Ti₃Zr₃Ge₂As (space group P-62m) by HSE06 -> volume per atom 17.8 Å³/atom
CuPdLa₂Ge₂ (space group P-6m2) by HSE06 (remark: without LO-TO splitting) -> highest phonon wavenumber at q = 0 (without LO–TO splitting) 220 cm⁻¹
CoCa₂O₃ (space group P-3m1) by r²SCAN -> volume per atom 12.0 Å³/atom; vs experimental value: CoCa2O3 (Cm): volume 19.71 Å³/atom (diffraction)
Sn₅Ge₂Si₃ (space group Imm2) by MACE-MPA-0 (machine-learned potential) -> volume per atom 27.9 Å³/atom
BaAgP (space group P63/mmc) by PBE0 -> computed minimum vertical band gap 1.724 eV
MgC₂ (magnesium acetylide) (space group P4₂/mnm), +1.6% biaxial strain in the (110) plane by HLE17 -> computed minimum vertical band gap 3.734 eV
Au₂ScInSi₂ (space group P-6m2) by LDA -> formation energy -0.48 eV per atom
Pb₂Ga₂KCs (space group P4mm) by SevenNet-0 (machine-learned potential) -> minimum optical phonon frequency ω_min at the Γ point (imaginary modes negative) 25.33 cm⁻¹